First-principles data

Calculations on Al4CoNi in P2/m with r2SCAN yield a density of 4.895 g/cm³, a mean distance to the nearest neighbour of 2.498 Å and a mean distance from Co to its 12 nearest neighbours of 2.649 Å.
Measurements on MgO (periclase, Fm-3m) find a density of 3.584 g/cm³ (single crystal, 298 K). With r2SCAN, we obtain for wurtzite MgO a density of 2.840 g/cm³, a mean distance to the nearest neighbour of 1.971 Å, a lattice constant a of 3.289 Å, a lattice constant c of 5.032 Å and a mean distance from the Mg site to its 4 nearest neighbours of 1.975 Å.
With r2SCAN, we obtain for As2Ga2AlSb5 in R3m a density of 4.897 g/cm³, a mean distance to the nearest neighbour of 2.669 Å, a lattice constant a of 4.283 Å, a lattice constant c of 59.23 Å and a mean distance from the As site to its 4 nearest neighbours of 2.890 Å.
Calculations on Ca3PbF8 in Pm-3m with r2SCAN yield a density of 4.591 g/cm³, a mean distance to the nearest neighbour of 2.397 Å, a lattice constant a of 5.576 Å, a mean distance from Ca to its 8 nearest neighbours of 2.387 Å and a mean distance from Pb to its 8 nearest neighbours of 2.500 Å.
Calculations on Al4SbN3 in P21 with HSE06 yield a density of 3.957 g/cm³, a mean distance to the nearest neighbour of 1.977 Å, a lattice constant a of 6.099 Å, a lattice constant b of 5.489 Å, a lattice constant c of 7.060 Å and a β of the conventional cell of 105.2 °.
Calculations on PtV2S4Se2 in C2/m with r2SCAN+D3(BJ) yield a density of 5.892 g/cm³, a mean distance to the nearest neighbour of 2.368 Å, a lattice constant a of 12.05 Å, a lattice constant b of 3.109 Å, a lattice constant c of 9.628 Å and a β of the conventional cell of 114.3 °.
Calculations on ScRhAg2 in I4/mmm with r2SCAN yield a density of 9.057 g/cm³, a mean distance to the nearest neighbour of 2.714 Å, a lattice constant a of 3.838 Å, a lattice constant c of 9.052 Å and a mean distance from the Ag site to its 12 nearest neighbours of 2.883 Å.
Calculations on Mn3CrAl2B4 in Cm with PBEsol yield a density of 5.851 g/cm³, a mean distance to the nearest neighbour of 1.991 Å, a lattice constant a of 5.745 Å, a lattice constant b of 5.689 Å, a lattice constant c of 5.639 Å and a β of the conventional cell of 104.7 °.
With r2SCAN, we obtain for Sc6Zn2HgAl3 in Cmmm a density of 4.862 g/cm³, a mean distance to the nearest neighbour of 2.892 Å, a lattice constant a of 4.739 Å, a lattice constant b of 14.21 Å, a lattice constant c of 6.917 Å and a mean distance from Zn to its 8 nearest neighbours of 2.914 Å.
Calculations on Ba2SrLa3N3O3 in Cm with r2SCAN yield a density of 6.207 g/cm³, a mean distance to the nearest neighbour of 2.539 Å, a lattice constant a of 6.541 Å, a lattice constant b of 11.41 Å, a lattice constant c of 6.580 Å and a β of the conventional cell of 108.8 °.
Calculations on MgRh2In in P4/mmm with r2SCAN yield a density of 9.184 g/cm³, a mean distance to the nearest neighbour of 2.726 Å, a lattice constant a of 4.437 Å, a lattice constant c of 3.169 Å and a mean distance from the Rh site to its 8 nearest neighbours of 2.726 Å.
With r2SCAN, we obtain for ordered Ba0.5Ca0.5MoN in P-4m2 a density of 5.770 g/cm³, a mean distance to the nearest neighbour of 2.252 Å, a lattice constant a of 3.940 Å, a lattice constant c of 7.367 Å and a mean distance from the Mo site to its 2 nearest neighbours of 2.028 Å.
With PBEsol, we obtain for 2H-InCuO2 in P63/mmc a density of 6.380 g/cm³, a mean distance to the nearest neighbour of 1.915 Å, a lattice constant a of 3.310 Å, a lattice constant c of 11.54 Å and a mean distance from In to its 6 nearest neighbours of 2.185 Å.
With PBEsol, we obtain for ordered CeZnAl2Si0.5Ge0.5 in Amm2 a density of 5.611 g/cm³, a mean distance to the nearest neighbour of 2.575 Å, a lattice constant a of 5.809 Å, a lattice constant b of 5.806 Å, a lattice constant c of 10.88 Å and a mean distance from the Ce site to its 16 nearest neighbours of 3.275 Å.
In the lab, Pt2Si (α, ZrH2 type, I4/mmm) shows a density of 15.196 g/cm³ (at 34 at.% Si, X-ray density). Calculations on Pt2Si in Fm-3m with PBEsol yield a density of 15.24 g/cm³, a mean distance to the nearest neighbour of 2.455 Å, a lattice constant a of 5.670 Å and a mean distance from the Pt site to its 4 nearest neighbours of 2.455 Å.
Calculations on CuAu3Ag8 in C2/m with r2SCAN yield a density of 12.44 g/cm³, a mean distance to the nearest neighbour of 2.815 Å, a lattice constant a of 9.516 Å, a lattice constant b of 8.567 Å, a lattice constant c of 5.031 Å and a β of the conventional cell of 98.91 °.
Calculations on TiPt5P in P4/mmm with r2SCAN yield a density of 16.46 g/cm³, a mean distance to the nearest neighbour of 2.546 Å, a lattice constant a of 3.931 Å, a lattice constant c of 6.884 Å and a mean distance from the Ti site to its 12 nearest neighbours of 2.784 Å.
Experimentally, K3As (P63/mmc) has a density of 2.14 g/cm³ and a = 5.794, c = 10.242 Å (hexagonal). Calculations on K3As in P63/mmc with PBEsol yield a density of 2.183 g/cm³, a mean distance to the nearest neighbour of 3.342 Å, a lattice constant a of 5.755 Å, a lattice constant c of 10.19 Å and a mean distance from the As site to its 11 nearest neighbours of 3.562 Å.
With HSE06, we obtain for CdMgZnSSe2 in Cc a density of 4.361 g/cm³, a mean distance to the nearest neighbour of 2.443 Å, a lattice constant a of 7.160 Å, a lattice constant b of 12.36 Å, a lattice constant c of 7.151 Å and a β of the conventional cell of 109.3 °.
With r2SCAN, we obtain for Ta2CrRu in Fm-3m a density of 14.08 g/cm³, a mean distance to the nearest neighbour of 2.702 Å, a lattice constant a of 6.240 Å and a mean distance from the Cr site to its 8 nearest neighbours of 2.702 Å.
Calculations on FeRu3Pt4 in I4/mmm with PBEsol (remark: not the ground state; doubtful) yield a density of 16.90 g/cm³, a lattice constant c of 7.778 Å and a mean distance from Fe to its 12 nearest neighbours of 2.705 Å.
Calculations on NbWAl in I4mm with r2SCAN yield a density of 10.19 g/cm³, a mean distance to the nearest neighbour of 2.761 Å, a lattice constant a of 3.365 Å, a lattice constant c of 8.740 Å and a mean distance from the Nb site to its 14 nearest neighbours of 2.973 Å.
With r2SCAN, we obtain for Mg5TiSn2 in C222 a density of 3.980 g/cm³, a mean distance to the nearest neighbour of 3.048 Å, a lattice constant a of 6.217 Å, a lattice constant b of 8.863 Å, a lattice constant c of 6.160 Å and a mean distance from the Sn site to its 12 nearest neighbours of 3.108 Å.
With r2SCAN, we obtain for BeZn2Se3 in P3m1 a density of 4.989 g/cm³, a mean distance to the nearest neighbour of 2.341 Å, a lattice constant a of 3.891 Å, a lattice constant c of 9.565 Å and a mean distance from the Se site to its 4 nearest neighbours of 2.387 Å.
Calculations on InGaPAs in P3m1 with r2SCAN yield a density of 4.971 g/cm³, a mean distance to the nearest neighbour of 2.438 Å, a lattice constant a of 4.080 Å, a lattice constant c of 6.729 Å and a mean distance from the As site to its 4 nearest neighbours of 2.528 Å.
With PBEsol, we obtain for ordered AgGeSiAs2.5P0.5 in P1 a density of 5.108 g/cm³, a mean distance to the nearest neighbour of 2.375 Å, a lattice constant a of 6.880 Å, a lattice constant b of 6.898 Å, a lattice constant c of 6.968 Å and a mean distance from P to its 4 nearest neighbours of 2.359 Å.
With r2SCAN, we obtain for Mo3Rh in P63/mmc a density of 10.68 g/cm³, a mean distance to the nearest neighbour of 2.706 Å, a lattice constant a of 5.690 Å, a lattice constant c of 4.336 Å and a mean distance from the Mo site to its 12 nearest neighbours of 2.778 Å.
With r2SCAN, we obtain for Cu2TlAlOSe3 in P1 a density of 6.224 g/cm³, a mean distance to the nearest neighbour of 2.162 Å, a lattice constant a of 5.465 Å, a lattice constant b of 5.467 Å, a lattice constant c of 6.649 Å and a mean distance from the Tl site to its first shell of neighbours of 2.372 Å.
Calculations on PdAuCoSn2 in P3m1 with r2SCAN yield a density of 11.03 g/cm³, a mean distance to the nearest neighbour of 2.649 Å, a lattice constant a of 4.349 Å, a lattice constant c of 5.512 Å and a mean distance from the Co site to its 11 nearest neighbours of 2.781 Å.
In the lab, SnN2 (Pa-3) shows a = 5.068 Å. With r2SCAN, we obtain for pyrite-type SnN2 a density of 7.384 g/cm³, a mean distance to the nearest neighbour of 1.725 Å, a lattice constant a of 5.091 Å and a mean distance from the Sn site to its 6 nearest neighbours of 2.202 Å.
With r2SCAN, we obtain for ordered Mg0.2Zn0.8S0.8Te0.2 in R3m a density of 4.108 g/cm³, a mean distance to the nearest neighbour of 2.376 Å, a lattice constant a of 3.956 Å, a lattice constant c of 48.47 Å and a mean distance from the Mg site to its 4 nearest neighbours of 2.433 Å.
Calculations on InGa2BPN3 in Cm with r2SCAN yield a density of 5.553 g/cm³, a mean distance to the nearest neighbour of 1.859 Å, a lattice constant a of 10.79 Å, a lattice constant b of 3.299 Å, a lattice constant c of 5.782 Å and a β of the conventional cell of 100.9 °.